Calculated properties

crystal  space group  case  functional  remark  result  lab value
MoCo5  P-62m  -  PET-OMat-S (machine-learned potential)  -  lowest optical phonon at the zone centre (negative if imaginary) 169.1 cm⁻¹  -
Fe3GaAl2  P4/mmm  -3.6% biaxial strain in the (001) plane  DFT-r2SCAN  without LO-TO splitting  top optical phonon 375 cm⁻¹  -
cubic NbLaSr₂O₆  Fm3̄m  -  DD-r2SCANH+SOC  -  calculated band gap 5.5 eV  -
Ga3AlPN3  Pm  +0.8% uniaxial strain along [100]  DFT-HSE06  -  calculated band gap 0.7 eV  -
Ag6AsPS8  Pm  -1.6% uniaxial strain along [100]  DD-PBE0  -  calculated smallest direct gap 1.786 eV  -
tetragonal Al₄NP₂Sb  P4̄m2  -  DFT-r2SCAN  -  lattice constant a 3.823 Å; lattice constant c 10.46 Å; density 3.321 g/cm³; mean distance to the nearest neighbour 2.269 Å  -
Sc2Zr2FeRuCo2  I4mm  +2.4% biaxial strain in the (001) plane  DFT-HSE06  -  calculated band gap 0.0 eV  -
rhombohedral SnAl₂SrO₆  R3̄  -  Hartree-Fock  -  calculated band gap 13.6 eV  -
orthorhombic RbCs₃C₄N₄  Fmm2  -  DFT-PBEsol  -  elastic Debye temperature 115.8 K  -
monoclinic Pd₂K₄SO₅  Cm  -  DFT-r2SCAN  -  highest zone-centre vibration of the computed cell 526.5 cm⁻¹  -
tetragonal GaAgSiSe₄  I4̄  -  PET-MAD-S 1.6 (machine-learned potential)  -  volume 25 Å³ per atom  -
monoclinic AlInAg₂S₂Se₂  C2  -  DFT-HSE06  -  highest zone-centre vibration of the computed cell 424.4 cm⁻¹  -
Ru2Ni  C2/c  -  PET-OMat-S (machine-learned potential)  -  energy of formation 0.1 eV per atom  -
B1 NaBr  -  uniaxial ε_[110] = +2%, ε⊥ = 0  PET-OMAD-S+D3(BJ) (machine-learned potential)  -  energy relative to the unstrained cell 1.223 meV/atom; uniaxial stress, positive in tension 0.785 GPa  -
tetragonal Ni₃Fe₂Mn  P4/mmm  -  DFT-r2SCAN  -  net moment 2.0 μB per atom  -
tetragonal Mn₂Sr₂OTe₂F₂  I4/mmm  uniaxially strained by -1.5% along [110]  DFT-HSE06  -  net moment 0.0 μB per atom  -
Li2ZnPbO4  I-42m  -  SevenNet-0 (machine-learned potential)  -  volume 13 Å³ per atom  -
SrCuAg  P-6m2  -  DFT (LDA)  -  energy of formation -0.1 eV per atom  -
tetragonal AuZr₂Mg  P4mm  with the lattice vectors of MgZr₂Rh  HSE12s  -  density of states within about 0.2 eV of the Fermi level 0.352 states/eV per atom; mean Fermi velocity 4.940 10⁵ m/s  -
tetragonal AlInScZr  I4/mmm  -  DFT-HSE06  -  calculated band gap 0.0 eV  -
cubic AlIr₂Nb  Fm3̄m  -  DFT-r2SCAN  -  density of states within about 0.2 eV of the Fermi level 1.350 states/eV per atom; mean Fermi velocity 2.398 10⁵ m/s  -
monoclinic Mg₂Sb₂S₄BrCl  Cm  -  r2SCAN+D4  -  volume 23 Å³ per atom  -
cubic SnS₂  Fd3̄m  under +5.4% shear between [001] and [110]  DFT-r2SCAN  -  lowest optical phonon at the zone centre (negative if imaginary) 60.74 cm⁻¹; mean electronic relative permittivity 6.413; long-wavelength refractive index (mean over directions) 2.533  unstrained SnS2 (P-3m1): electronic permittivity 5.7 (along c, infrared reflectivity), refractive index 2.16 (at 589 nm, least principal value)
orthorhombic NiMoAl₂  Cmmm  -  DFT-HSE06  -  density of states within about 0.4 eV of the Fermi level 0.338 states/eV per atom; highest zone-centre vibration of the computed cell 348.0 cm⁻¹  -
cubic CdCu₄Ca  F4̄3m  with the lattice vectors of CaCu₄In  rSCAN  -  density of states within about 0.2 eV of the Fermi level 0.545 states/eV per atom  -
cubic Al₂Pd  Fm3̄m  -  DFT (LDA)  -  density of states within about 0.4 eV of the Fermi level 0.399 states/eV per atom  -
NbMoCu6  P4/mmm  -  DFT-PBEsol  -  resistivity at 300 K 37 μΩ cm  -
hexagonal Mg₃N₂  P6₃/mmc  -  SevenNet-0 (machine-learned potential)  -  volume 13 Å³ per atom  -
tetragonal PdMn₂Sc₃  P4/mmm  -  DFT-HSE06  -  volume 20 Å³ per atom  -
SnGe2S6  C2/c  on the lattice of SnGe2Se6  DFT-r2SCAN  -  lowest optical phonon at the zone centre (negative if imaginary) 19.51 cm⁻¹; mean electronic relative permittivity 4.954; long-wavelength refractive index (mean over directions) 2.226  -
rhombohedral CdCN₂  R3̄m  (0001) plane strained biaxially by -1%  DFT-r2SCAN  -  volume 13 Å³ per atom  unstrained CdCN2 (R-3m): volume 13.10 Å³/atom (diffraction)
NaBeP  P-6m2  -  DFT-PBEsol  -  mean electron mass 0.39 electron masses  -